Calculations on a sheet of ZnGeCl6 [C2] (2 layers) with PBEsol+D3 yield an electron affinity (EA) of 4.93 eV.

Calculations on a 2D sheet of indium sulfide InS [P6₃/mmc, no. 194] (thickness of 3 layers) with HSE yield a calculated direct band gap of 2.086 eV. Experiment gives bulk InS (orthorhombic, Pnnm) a smallest direct gap of 2.58 eV (single crystal, 10 K, optical absorption).

Calculations on a neutral native Mg interstitial (Mgᵢ) in MgS₂SeZn₂ [P3m1, no. 156] (biaxially strained by +1.5% in the (0001) plane (ordered-cell indices), supercell of 24 atoms, chemical potentials of the pure elements) with GGA-PBE yield a formation enthalpy of 1.50 eV.

With rev-vdW-DF2, we obtain for the hafnium titanium nitride HfTiN₂ [Pmmn, no. 59] a mean atomic volume of 10.6 Å³ per atom.

Calculations on the (11-20) facet of CGeSi₂ [P3m1, no. 156] (8.7 Å thick) with GGA-PBE yield a specific surface energy of 0.23 J/m².

With WC, we obtain for the (110) facet of PtAgCu₂ intermetallic [Pmm2, no. 25] (4.4 Å thick) a work function Φ of 5.12 eV.

Calculations on BaO₆PbSnTi [Imm2, no. 44] with GGA-PBE yield a mean atomic volume of 15.1 Å³ per atom.

Calculations on the (100) facet of Pb₅S₂Se₃ [I4/mmm, no. 139] (4.3 Å thick) with GGA-PBEsol yield an average nearest-neighbour interatomic distance of 2.769 angstrom, a separation of the film's two opposite outermost atomic planes of 2.414 angstrom and a shortest nearest-neighbor distance of 2.708 angstrom.

Calculations on As substituting for S (As_S) (site 3 of 3) in a sheet of hafnium zirconium sulfide Hf₄ZrS₁₀ (doped with 10% arsenic) with TPSS (remark: doubtful) yield a total spin magnetic moment of the cell of 0.200 μ_B and a largest local spin magnetic moment μ_spin of 0.050 μ_B.

Calculations on the (110) surface of TiMoSi4 [F222] (4.1 Å film) with GGA-PBE yield a DOS near E_F (about ±0.2 eV) of 0.499 states/eV per atom.

Calculations on a neutral In-on-Mg antisite defect (In_Mg) in magnesium zirconium indium carbide MgZrInC [P-6m2, no. 187] (32-atom supercell, elemental reference states) with GGA-PBEsol yield a formation enthalpy of 0.83 eV.

With r²SCAN+D3(BJ), we obtain for the tungsten titanium molybdenum sulfide WTiMo₂S₈ [P-6m2, no. 187] an a of 3.204 angstrom and a lattice parameter c of 24.52 angstrom.

With GGA-PBEsol, we obtain for Zn substituting for Al (Zn_Al) in titanium indium aluminum carbide Ti₆InAlC₂ [P4/mmm, no. 123] (1 of 4 replaced) an a of 4.167 angstrom, a lattice parameter c of 8.328 angstrom, an average distance from the impurity site to the 12 nearest atoms of 2.902 angstrom and an atomic volume change ΔΩ/Ω_0 of -0.183 %.

Calculations on the (11-20) surface of TaVC [P3m1] (7.6 Å film) with GGA-PBE yield a DOS near E_F (about ±0.2 eV) of 0.789 states/eV per atom.

Calculations on the (11-20) facet of rhombohedral GaLaO₃ (11.1 Å thick) with revPBE+D3(BJ) (remark: doubtful: it includes the strain energy of another functional's geometry) yield a specific surface energy of 1.62 J/m².

Calculations on a neutral Al vacancy in 2H-CuAlO2 [P63/mmc] (under -2.4% of biaxial strain in the (0001) plane, 32-atom cell) with r²SCAN yield a calculated largest spacing between adjacent energy levels near the Fermi level of 1.826 eV and a calculated ε(lowest unoccupied) − ε(highest occupied) of 0.000 eV.

Calculations on Ga substituting for Ge in GeBiSbTe4 [R3m] (1 in 4) with DFT-LDA yield a calculated ε(lowest unoccupied) − ε(highest occupied) of 0.000 eV.

Calculations on the (100) facet of tetragonal HfO₂ (16.2 Å thick) with PW91 yield an electron affinity (EA) of 2.18 eV. Measurements on HfO2 (phase not stated) find an electron affinity of 2.5 eV.

Calculations on Al₅As₂GaP₄ [Pm, no. 6] with GGA-PBE yield a crystallographic density D_x of 3.048 g/cm3, an average nearest-neighbour interatomic distance of 2.398 angstrom, an a of 5.575 angstrom, a unit-cell edge length b of 3.947 angstrom, a lattice parameter c of 11.84 angstrom and an angle β between the conventional lattice vectors a and c of 90.01 degrees.

With PET-OMAD-S (machine-learned potential), we obtain for the (11-20) facet of indium gallium aluminum nitride InGaAlN₃ [P3m1, no. 156] (8.2 Å thick) a specific surface energy of 1.59 J/m².

With PBE+D3(BJ), we obtain for a 2D sheet of Bi₂InSbTe₆ [Cm, no. 8] (1-layer) (remark: doubtful) a VBM depth below vacuum of 5.25 eV.

With GGA-PBE, we obtain for the (11-20) facet of AsGa₅P₄ [R3m, no. 160] (7.9 Å thick) an average nearest-neighbour interatomic distance of 2.370 angstrom, a separation of the film's two opposite outermost atomic planes of 6.696 angstrom and a shortest nearest-neighbor distance of 2.345 angstrom.

With MACE-MPA-0 (machine-learned potential), we obtain for CoTc3 [Pm-3m] a Hill shear modulus of 128.9 GPa, a polycrystalline Young's modulus (Hill) of 338.9 GPa, a highest Gamma-point phonon wavenumber of the calculated cell of 182.3 1/cm, an alloy formation energy referenced to the Fm-3m phases of technetium and cobalt of -33.22 meV/atom, a ν_VRH of 0.314 and a polycrystalline longitudinal sound velocity of 6.622 km s⁻¹.

Calculations on W substituting for Hf (W_Hf) in hafnium titanium silicide HfTi₃Si₄ [Pm, no. 6] (1 of 4 replaced) with GGA-PBE yield a substitution energy E_sub of 1.58 eV.

Calculations on a 2D sheet of BN with HSE yield a calculated largest spacing between adjacent energy levels near the Fermi level of 5.630 eV and a calculated ε(lowest unoccupied) − ε(highest occupied) of 5.630 eV.

With DFT-LDA, we obtain for the (001) facet of tungsten iridium oxide WIrO₄ [P2₁/c, no. 14] (7.8 Å thick) a DOS near E_F (about ±0.2 eV) of 0.473 states/eV per atom.

With DFT-LDA, we obtain for the (11-20) facet of In₂NP [R3m, no. 160] (5.7 Å thick) an electron affinity (EA) of 4.77 eV.

Calculations on a sheet of 3R-MoS2 [R3m] (5 layers) with DFT-LDA (remark: doubtful) yield a VBM depth below vacuum of 5.39 eV. Experiment gives MoS2 (2H monolayer, P63/mmc) an ionisation energy of 6.02 eV (monolayer, UPS).

With GGA-PBEsol, we obtain for a neutral native Li interstitial (Liᵢ) in lithium silver selenide LiAgSe [P2₁, no. 4] (supercell of 24 atoms) a largest displacement magnitude among host-lattice atoms of 1.192 angstrom.

With GGA-PBE, we obtain for O substituting for As (O_As) in a sheet of AsB (1 of 16 replaced) a VBM depth below vacuum of 4.13 eV.

With SevenNet-l3i5 (machine-learned potential), we obtain for CoCuAl [F-43m] a mean atomic volume of 14.2 Å³ per atom.

With DFT-LDA, we obtain for the (11-20) facet of titanium carbide Ti₂C [R-3m, no. 166] (6.2 Å thick) a DOS near E_F (about ±0.2 eV) of 1.105 states/eV per atom.